Simulation summary

Task: estimate the HSE06+D3 result for CO2 (R-3m, No. 166).
Answer: theoretical band gap 8.4 eV

Task: estimate the HISS result for ZrCd2N2 (P-3m1, No. 164).
Answer: theoretical band gap 0.0 eV

Q: What does DFT-HSE06 give for NiSc2As (Amm2, No. 38) (-2% biaxial strain parallel to (001))?
A: The theoretical band gap is 0.0 eV.

Q: What does HISS give for Mo2Si3C5 (R3m, No. 160) (ε_[0001] = -1%, uniaxial)?
A: The theoretical band gap is 0.0 eV.

Task: estimate the DFT-HSE06 result for AlBPSb (P3m1, No. 156) (-1% biaxial strain parallel to (0001)).
Answer: theoretical band gap 1.2 eV

Q: What does DFT-HSE06 give for TiRhCuGa (F-43m) (+2.4% biaxial strain in the (111) plane, other dimensions held)?
A: The theoretical band gap is 0.0 eV.

Q: What does DFT-r2SCAN give for InPd9Sb2 (P-3m1, No. 164)?
A: The theoretical band gap is 0.0 eV.

Task: estimate the PBE0+SOC result for CaB2HfO6 (R-3c, No. 167) (-2.4% biaxial strain parallel to (0001)).
Answer: theoretical band gap 7.7 eV

In experiments on NbLaO4 (monoclinic fergusonite, C2/c), the band gap is 4.35 eV (powder, UV-vis diffuse reflectance).
Q: What does evGW0@PBEsol give for t-NbLaO4?
A: The theoretical band gap is 6.6 eV.

Q: What does DFT-HSE06 give for Sc2SSe2 (Immm, No. 71) (-1.5% biaxial strain parallel to (001))?
A: The theoretical band gap is 1.1 eV.

Q: What does optPBE-vdW give for Ti2TaZrSi4 (Pm, No. 6)?
A: The theoretical band gap is 0.0 eV.

Task: estimate the MS1 result for V6NiPt (Pm-3) (on the lattice of Ta6NiPt).
Answer: theoretical band gap 0.0 eV

Q: What does PBEsol+DMFT give for Mn2GeSiAs4 (I-4, No. 82) (remark: not the ground state)?
A: The theoretical band gap is 0.0 eV.

Task: estimate the r²SCAN+rVV10 result for hexagonal Ge2Bi2Te5.
Answer: theoretical band gap 0.8 eV

Experimentally, unstrained CoAsS (cobaltite, Pca21) has a band gap of 0.6 eV (298 K).
Task: estimate the DFT-r2SCAN result for CoAsS (Pmn2_1, No. 31) ([010], [001] shear strain component = +1.2%) (remark: doubtful: the gap is so narrow that the bands may be crossed or inverted).
Answer: theoretical band gap 0.1 eV

Q: What does DFT (LDA) give for AlSc2BiN4 (Pmmm, No. 47)?
A: The theoretical band gap is 0.0 eV.